optPBE-vdW gives a neutral Si vacancy in Y5SnSi2 (I4/mcm) (32-atom cell, from the pure elements) (remark: doubtful: it includes the strain energy of another functional's geometry) a defect formation energy of 2.7 eV.
DFT-r2SCAN predicts that MnFeGe(010) (No. 59) (9.4-Å-thick slab) has a D(E) averaged from about 0.2 eV below to about 0.2 eV above EF of 0.624 states/eV per atom, a spin polarization near the Fermi level of -39.61 % and a largest single-site spin moment (m_max) of 4.018 μB.
PBEsol+D3(BJ) gives a neutral As monovacancy (site 7 of 7) in Ga3Al5PAs7 (No. 6) (32-atom supercell, referenced to the pure elements) (remark: doubtful: it includes the strain energy of another functional's geometry) a defect formation energy of 3.7 eV.
DFT (LDA) predicts that Al substituting for Ga in V2GaC (P63/mmc) (1 in 8) has a D(E) averaged from about 0.4 eV below to about 0.4 eV above EF of 0.580 states/eV per atom.
r²SCAN+SOC predicts that beta-tungsten diphosphide(100) (7.9-Å-thick slab) has a vacuum work function of 4.8 eV.
vdW-DF-cx gives neutral interstitial Ag in Sr2Pd3AgBi4 (No. 115) (cell size N_atoms = 30) a D(E) averaged from about 0.4 eV below to about 0.4 eV above EF of 0.410 states/eV per atom.
mBEEF predicts that In incorporated on the Hg sublattice in Li2HgBr4 (No. 111) (1 of 4 replaced) (remark: doubtful: it includes the strain energy of another functional's geometry) has a substitution energy E_sub of -0.3 eV.
HISS predicts that a neutral Ar interstitial defect in Ba4LaSn3O12 (No. 229) (cell size N_atoms = 40) has a D(E) averaged from about 0.4 eV below to about 0.4 eV above EF of 0.361 states/eV per atom.
r²SCAN+D3(BJ) predicts that InAlGa2P3Sb (No. 6) (remark: doubtful: it includes the strain energy of another functional's geometry) has a formation energy referenced to the Pm phases of InGa3P3Sb and InAl3P3Sb of -14.65 meV/atom.
PET-OMat-S (machine-learned potential) gives Hg incorporated on the Tl sublattice in Na2TlInS4 (No. 10) (1 of 4 replaced) a substitution energy E_sub of 1.0 eV.
r²SCAN+rVV10 predicts that La5Ag4Cu(101) (No. 123) (14.5-Å-thick slab) has a surface energy γ of 1.1 J m-2.
PET-OMAD-S (machine-learned potential) predicts that the (101) surface of Y5Pd4In (P4/mmm) (10.3 Å film) (remark: doubtful: the cells may differ in a second way, such as a distortion that only some of them made, so their differences needn't come from the stated change) has a surface energy γ of 1.4 J m-2.
PET-OMAD-S (machine-learned potential) gives In8Sn (No. 139) (remark: doubtful: it relaxed to a cell whose proportions differ from the given one's by over 8%; without LO-TO splitting) a highest optical phonon frequency at Γ of 98 cm^-1.
DFT-PBEsol predicts that a neutral Ti vacancy (site 1 of 2) in Ti3CrN4 (Pmmm) (32-atom cell) has a D(E) averaged from about 0.4 eV below to about 0.4 eV above EF of 0.418 states/eV per atom, a spin polarization near the Fermi level of -1.11 %, a total spin moment per cell of 6.942 μB and a largest single-site spin moment (m_max) of 1.751 μB.
DFT-HSE06 gives a neutral N monovacancy (site 4 of 5) in HfZr3NbN5 (No. 160) (cell size N_atoms = 30) a D(E) averaged from about 0.4 eV below to about 0.4 eV above EF of 0.261 states/eV per atom.
DD-PBE0 predicts that Ir substituting for Hf in HfS3 (P21/m) (25% Ir) (remark: doubtful) has a calculated largest gap near EF of 1.001 eV. When undoped HfS3 (monoclinic P2_1/m, P21/m) is measured, the band gap is 2.45 eV (single crystal, UV-VIS absorption).
DFT-r2SCAN gives La3LuW6O24 (No. 1) a mass density of 6.922 g/cc, a mean nearest-neighbor separation of 1.873 angstrom, an a of 7.016 angstrom, a b of 7.036 angstrom, a length of lattice vector c of 11.60 angstrom and an average distance from La to its 8 nearest neighbors of 2.500 angstrom.
DFT-r2SCAN gives the (100) surface of BaZrIr (P4/nmm) (7.0 Å film) a vacuum work function of 2.8 eV.
DFT-r2SCAN predicts that Cl incorporated on the Br sublattice in Cs2MoBr6 (No. 225) (1 of 24 replaced) has a D(E) averaged from about 0.4 eV below to about 0.4 eV above EF of 0.334 states/eV per atom, a spin polarization near the Fermi level of 99.88 %, a total spin moment per cell of 8 μB and a largest single-site spin moment (m_max) of 1.625 μB.
DFT-r2SCAN predicts that the (110) surface of Sr3Rh4Zn2 (C2/m) (8.0 Å film) has a surface energy γ of 1.1 J m-2.
PBEsol+D3 predicts that Cl incorporated on the O sublattice (site 2 of 4) in CaSbO4 (No. 2) (1 of 16 replaced) has a total spin moment per cell of 1 μB and a largest single-site spin moment (m_max) of 0.280 μB.
DFT (LDA) predicts that strontium arsenide (Sr3As2) (No. 71) has a lowest zone-centre optic mode frequency (negative when imaginary) of 67.73 cm^-1.
DFT-r2SCAN predicts that NbW (No. 227) has an a of 6.447 angstrom, a mass density of 13.72 g/cc, a mean nearest-neighbor separation of 2.792 angstrom and a shortest interatomic distance d_min of 2.792 angstrom.
DFT-r2SCAN predicts that BaPtZn3 (No. 107) (remark: doubtful: it includes the strain energy of another functional's geometry) has a heat of formation of -0.4 eV/atom.